Relaxed structures from a DFT study of GaP (F-43m) with C on 6.25% of the P sites (1.5×10²¹ cm⁻³); periodic array of neutral dopants, at the undoped r2SCAN lattice

They can include metastable forms, forms that only their symmetry keeps from distorting, and reference structures, such as a clean host or a free molecule. Many lattices were held, and may come from another functional.

A doped cell (Ga16CP15), relaxed in r2SCAN on the undoped crystal's lattice:
{"group": "I-43m", "cell": {"a": 10.904}, "sites": [["C", "2a", 0, 0, 0], ["Ga", "8c", 0.1082, 0.1082, 0.8918], ["Ga", "24g", 0.1256, 0.3729, 0.6271], ["P", "6b", 0, 0, 0.5], ["P", "24g", 0.0009, 0.2461, 0.7539]]}
